Comparing methods with experiment: lattice constant c

YMo2Al4 (I4/mmm)
- calculated, r²SCAN: 5.334 Å
- experiment: 5.331 Å (YbMo2Al4 type)

Sc5Pb3 (P63/mcm)
- calculated, BLYP: 6.312 Å
- calculated, PBE0: 6.178 Å
- calculated, HSE06: 6.182 Å
- calculated, LDA: 6.027 Å
- calculated, PBE: 6.197 Å
- experiment: 6.158 Å (diffraction)

CsLuS2 (R-3m)
- calculated, r²SCAN: 24.12 Å
- calculated, PBEsol: 23.72 Å
- calculated, PBE: 24.11 Å
- experiment: 23.91 Å

Au8Al3 (R-3c)
- calculated, r²SCAN: 42.26 Å
- experiment: 41.9 Å (hexagonal axes)